## VOF (space group Pnma)
hybrid DFT (HSE06) results
magnetization M: 0.67 μ_B/atom

## FeRu4CoAl6 (space group Amm2)
hybrid DFT (HSE06) results
remark: not the ground state
magnetization M: 0.31 μ_B/atom

## Ni5Pd2Co (space group C2/m)
DFT-PBEsol results
magnetization M: 0.68 μ_B/atom

## CuCo3, (11-20)-oriented film, film thickness ~7 Å, {110}-oriented with respect to the parent cubic axes, Pd in place of the outermost Cu
DFT (r2SCAN) results
magnetization M: 1.41 μ_B/atom

## Ni3Mn (space group I4/mmm)
hybrid DFT (HSE06) results
magnetization M: 1.49 μ_B/atom
expt.: Ni3Mn (Cu3Au type, Pm-3m): saturation moment per atom = 1.1 μB (0 K, ordered)

## MnFe5Al6 (space group Cmmm), (010) surface, 6.1 Å film
DFT (r2SCAN) results
magnetization M: 1.29 μ_B/atom

## Hägg carbide (Fe5C2)
DFT (r2SCAN) results
magnetization M: 1.62 μ_B/atom

## Fe2Ir (space group C2/m), (110) surface, 5.3 Å film
DFT (LDA) results
magnetization M: 2.18 μ_B/atom

## Al15AgNi2Co3 (space group Cm)
DFT-PBEsol results
magnetization M: 0.07 μ_B/atom

## IrMn3 (111) (space group Pm-3m), 4.1 Å thick layer
rev-vdW-DF2 results
remark: doubtful: the cells may be in different spin or electronic states, so their differences needn't come from the stated change
magnetization M: 0.00 μ_B/atom

## Mn2HfMg3N6 (space group C2/m)
hybrid DFT (HSE06) results
remark: not the ground state
magnetization M: 0.50 μ_B/atom

## cubic perovskite SrFeO3 (space group Pm-3m)
hybrid DFT (HSE06) results
magnetization M: 0.80 μ_B/atom
expt.: saturation moment per atom = 0.7 μB (in a saturating field, 4 K, pulsed-field magnetization along [111])

## HfFeRhAl, (110) film, about 9 Å thick
HSE12 results
magnetization M: 0.27 μ_B/atom

## CoRh (space group I41/amd)
DFT (r2SCAN) results
magnetization M: 1.50 μ_B/atom

## Ni2PdPt (space group R-3m)
DFT (r2SCAN) results
magnetization M: 0.60 μ_B/atom

## BiRhBaO6 (11-20) (space group P312), 10.8 Å thick layer
DFT (r2SCAN) results
magnetization M: 0.11 μ_B/atom

## Ti2WCo (space group Cmmm)
DFT-PBEsol results
magnetization M: 0.00 μ_B/atom

## Ga4Co5Mn (110) (space group P4/mmm), 8.0 Å thick layer
DFT-PBEsol results
magnetization M: 0.38 μ_B/atom

## MnFrBr3 (10-10) (space group P63/mmc), 19.8 Å thick layer
hybrid DFT (HSE06) results
remark: not the ground state
magnetization M: 1.00 μ_B/atom

## potassium chromium disulfide (KCrS2) (space group P-3m1)
mBEEF results
magnetization M: 0.75 μ_B/atom

## tetragonal cerium niobate
WC results
magnetization M: 0.17 μ_B/atom

## Y2Co2Ga (space group Cmmm)
hybrid DFT (HSE06) results
magnetization M: 0.39 μ_B/atom

## NiSr2O3Cl (100) (space group P4/nmm), 9.5 Å thick layer
HISS results
magnetization M: 0.14 μ_B/atom

## Ag8Cr (001) (space group I4/mmm), 8.1 Å thick layer
DFT (r2SCAN) results
magnetization M: 0.53 μ_B/atom

## PdCo6 (space group I4/mmm)
N12 results
magnetization M: 1.42 μ_B/atom

## Ir2V (101) (space group I41/amd), 11.2 Å thick layer
DFT-PBEsol results
magnetization M: 0.03 μ_B/atom

## GaMn2Mo (110) (space group P4/mmm), 8.4 Å thick layer
WC results
remark: doubtful
magnetization M: 1.08 μ_B/atom

## CrTa2S5Se (space group Cm)
DFT (LDA) results
magnetization M: 0.19 μ_B/atom

## Ag4Ni4Mg (space group I4/mmm)
DFT (r2SCAN) results
magnetization M: 0.21 μ_B/atom

## CuPd2Fe (100) (space group I4/mmm), 3.9 Å thick layer
TASK results
magnetization M: 1.03 μ_B/atom

## TaSn2VSe8 (space group P2/m)
r²SCAN+D3(BJ) results
magnetization M: 0.10 μ_B/atom

## Sn2VS2Se4 (space group Cm)
HSE06+D3(BJ) results
magnetization M: 0.11 μ_B/atom